{"formula": "ZnSiPBi", "sg": "I212121", "xc": "HSE06 hybrid DFT", "volume [Å³ per atom]": 24.2}
{"formula": "calcium metastannate", "sg": "Imma, #74", "xc": "HSE06 hybrid DFT", "volume [Å³ per atom]": 12.5, "lab value": "CaSnO3 (Pm-3m): volume 10.97 Å³/atom (diffraction)"}
{"formula": "Ca2SCl2", "sg": "P-3m1, #164", "xc": "PET-OMat-S+D3(BJ) (machine-learned potential)", "volume [Å³ per atom]": 25.3}
{"formula": "TiZrNb2Si2", "sg": "I4mm, #107", "xc": "N12", "volume [Å³ per atom]": 16.9}
{"formula": "TaNi5", "sg": "F-43m, #216", "case": "[111] axis strained uniaxially by -1.2%", "xc": "PET-MAD-S 1.6 (machine-learned potential)", "volume [Å³ per atom]": 11.5}
{"formula": "Nb3Mo", "sg": "P4/mmm", "xc": "r2SCAN+D3(BJ)-ATM+SOC", "volume [Å³ per atom]": 17.1}
{"formula": "TiMoS3Te", "sg": "P3m1, #156", "case": "at a pressure of 4 GPa", "xc": "HSE06+D3(BJ)", "volume [Å³ per atom]": 17.5}
{"formula": "Hg3ZnS2Te2", "sg": "Pmm2, #25", "case": "+2.4% biaxial strain parallel to (001)", "xc": "r2SCAN+D3(BJ)", "volume [Å³ per atom]": 28.5}
{"formula": "ZrRuPtZn", "sg": "Pmmm, #47", "xc": "rev-vdW-DF2", "volume [Å³ per atom]": 15.8}
{"formula": "TaW3", "sg": "P4/mmm, #123", "xc": "MACE-MPA-0 (machine-learned potential)", "volume [Å³ per atom]": 16.5}
{"formula": "Cd3S2Te", "sg": "R3m, #160", "xc": "vdW-DF3-opt1", "volume [Å³ per atom]": 28.1}
{"formula": "rock-salt columbium carbide", "sg": "Fm-3m, #225", "xc": "vdW-DF3-opt1", "volume [Å³ per atom]": 11.1, "lab value": "volume 11.16 Å³/atom (diffraction)"}
{"formula": "TiSn3O8", "sg": "C222, #21", "xc": "PET-OMat-S (machine-learned potential)", "volume [Å³ per atom]": 13.6}
{"formula": "SrCuPF", "sg": "P4/nmm, #129", "xc": "PET-MAD-S 1.6 (machine-learned potential)", "volume [Å³ per atom]": 17.2}
{"formula": "Zn2Si", "sg": "Fm-3m, #225", "xc": "DFT (PBEsol)", "volume [Å³ per atom]": 16.4}
{"formula": "CaMgZn2Cd", "sg": "I-4m2", "xc": "HSE03", "volume [Å³ per atom]": 22.7}
{"formula": "BeHgZn2Te4", "sg": "I-4, #82", "xc": "DFT (PBEsol)", "volume [Å³ per atom]": 27.7}
{"formula": "pyrophyllite dehydroxylate (Al2Si4O11)", "case": "[010] axis strained uniaxially by -1.5%", "xc": "HSE06+D3(BJ)", "volume [Å³ per atom]": 12.6, "lab value": "unstrained Al2Si4O11 (P-1): volume 13.06 Å³/atom (diffraction)"}
{"formula": "TiRuGe", "sg": "P-6m2, #187", "xc": "DFT (PBEsol)", "volume [Å³ per atom]": 14.7}
{"formula": "Ba2InO3Br", "sg": "P4/nmm, #129", "case": "-1% biaxial strain parallel to (001)", "xc": "PET-OMat-S (machine-learned potential)", "volume [Å³ per atom]": 21.0}
{"formula": "Cu2CdSiSTe3", "sg": "Cm", "xc": "PET-OMat-S (machine-learned potential)", "volume [Å³ per atom]": 26.1}
{"formula": "V3Mo2", "sg": "R-3m, #166", "xc": "r2SCAN meta-GGA", "volume [Å³ per atom]": 14.1}
{"formula": "LaCoAl6", "sg": "P4/mmm, #123", "xc": "PET-OMAD-S (machine-learned potential)", "volume [Å³ per atom]": 18.2}
{"formula": "AgHg2AlTe4", "sg": "I-42m, #121", "case": "at a pressure of 1.5 GPa", "xc": "r2SCAN+rVV10", "volume [Å³ per atom]": 31.5}
{"formula": "LiLaYC3O9F", "sg": "P3m1", "xc": "r2SCAN meta-GGA", "volume [Å³ per atom]": 11.1}
{"formula": "NaCl2", "sg": "I4/mmm, #139", "xc": "r2SCAN+D3(BJ)-ATM", "volume [Å³ per atom]": 26.5}
{"formula": "Na3TeO3F3", "sg": "R3, #146", "xc": "DFT (PBEsol)", "volume [Å³ per atom]": 13.6}
{"formula": "Na2Mg2SbAs", "sg": "P4/nmm", "case": "2 + 2 superlattice", "xc": "r2SCAN meta-GGA", "volume [Å³ per atom]": 25.1}
{"formula": "V3W2", "sg": "I4/mmm, #139", "xc": "PET-OMat-S (machine-learned potential)", "volume [Å³ per atom]": 14.4}
{"formula": "NbWMoSi6", "sg": "Fmm2, #42", "xc": "PET-MAD-S 1.6 (machine-learned potential)", "volume [Å³ per atom]": 13.7}
{"formula": "V2AlZn5", "sg": "C222, #21", "xc": "MACE-MPA-0 (machine-learned potential)", "volume [Å³ per atom]": 14.5}
{"formula": "Ta3NbAsP3", "sg": "Cm, #8", "xc": "DFT (PBEsol)", "volume [Å³ per atom]": 15.9}